Computed values

ZrTaTe<sub>4</sub> in P-3m1, antimony incorporated on the tantalum sublattice, substitution level 1/4 | rev-vdW-DF2 | density of states within about 0.4 eV of the Fermi energy: 0.399 states/eV per atom
Cd3Zn2S5 in Cm, In substituting for Cd (site 2 of 3), 1 in 9 | r²SCAN | computed largest E<sub>g</sub> near the Fermi energy: 1.635 eV | computed energy gap between occupied and unoccupied states: 0.000 eV
SnGeSb<sub>2</sub>Te<sub>5</sub> in Cm, (0 1 0) surface, t<sub>film</sub> = 12.4 Å | r²SCAN | ionization potential: 4.63 eV
coesite (SiO2) in C2/c, Al substituting for Si (site 2 of 2), 1 in 8 | GGA-PBEsol | computed largest E<sub>g</sub> near the Fermi energy: 5.338 eV | computed energy gap between occupied and unoccupied states: 0.000 eV [observed: undoped SiO2 (amorphous, fused silica): band gap 9.0 eV (298 K)]
Pt2Mo-type VNi<sub>2</sub> in Immm, neutral vanadium antisite on the nickel site, supercell size: 27 atoms, chemical potential limit: Ni-rich | LDA (remark: doubtful: it includes the strain energy of another functional's geometry) | energy of formation: 1.64 eV
costibite (CoSbS) | GGA-PBEsol | V/N: 16.5 Å^3/atom [observed: volume 17.15 Å³/atom (diffraction)]
chalcopyrite CdGeAs2 in I-42d, (110) surface, 12.6 Å film | LDA | computed lowest direct band-gap energy E<sub>dir</sub>: 0.761 eV [observed: bulk CdGeAs2 (I-42d): band gap 0.57 eV]
β-Ga<sub>2</sub>O<sub>3</sub> in C2/m, (1 0 0) surface, t<sub>film</sub> = 18.2 Å | GGA-PBEsol | computed VBM–CBM gap: 1.92 eV [observed: bulk Ga2O3 (β, C2/m): optical gap 4.7 eV (single crystal, (100) face, UV transmission)]
LiOH, neutral vacancy on the hydrogen sublattice in a sheet, 24-site supercell | HSE03 (remark: doubtful) | ionization potential: 6.52 eV
Cd<sub>3</sub>SeTe<sub>2</sub> in P3m1, (11-20) surface, t<sub>film</sub> = 6.9 Å | GGA-PBE | specific surface energy: 0.22 J/m^2
InOBr in Pmmn, freestanding sheet, 2L | rev-vdW-DF2 (remark: doubtful) | orientationally averaged effective hole mass (harmonic average): 1.338 m_0
SnSiC<sub>2</sub> in P-6m2 | LDA | V/N: 16.1 Å^3/atom
FeB-type YNi, (0 1 0) surface, t<sub>film</sub> = 8.1 Å | r²SCAN | density of states within about 0.2 eV of the Fermi energy: 0.691 states/eV per atom
TiPt<sub>3</sub>, (111) surface slab, ~9 Å thick | vdW-DF-cx | density of states within about 0.2 eV of the Fermi energy: 0.511 states/eV per atom
Fe in Fm-3m | r²SCAN (remark: doubtful) | density of states within about 0.4 eV of the Fermi energy: 1.575 states/eV per atom
Pd<sub>2</sub>SiGe in Pmc2<sub>1</sub> | r²SCAN+rVV10 | density of states within about 0.4 eV of the Fermi energy: 0.252 states/eV per atom
H<sub>4</sub>MgZnO<sub>4</sub> in C2/m, copper incorporated on the magnesium sublattice, substitution level 1/4 | LDA+U | total spin magnetic moment of the cell: 1 Bohr magnetons | maximum site-projected spin moment: 0.682 Bohr magnetons
Ti<sub>3</sub>CoPd<sub>2</sub>Ge<sub>3</sub> in Amm2, (1 1 0) surface, t<sub>film</sub> = 3.5 Å | GGA-PBE | specific surface energy: 1.72 J/m^2
B2 RuSi, arsenic incorporated on the silicon sublattice, substitution level 1/16 | GGA-PBE | density of states within about 0.4 eV of the Fermi energy: 0.185 states/eV per atom
Ga2NP in P3m1, C substituting for N, 11.1% C | GGA-PBEsol | density of states within about 0.4 eV of the Fermi energy: 0.099 states/eV per atom
MgZnF<sub>4</sub> in Cmmm | PBE0@PBE | computed VBM–CBM gap: 8.18 eV
InGaSSe in P3m1, freestanding sheet, 4L | HSE06@PBE (remark: doubtful) | ionization potential: 6.07 eV
Ge3Si in Pmn21, Ga substituting for Si, 1 in 8 | GGA-PBE (remark: doubtful: it includes the strain energy of another functional's geometry) | energy of substitution: 0.09 eV
NbO in Pm-3m, B substituting for O, 1 in 12 | r²SCAN | energy of substitution: 5.94 eV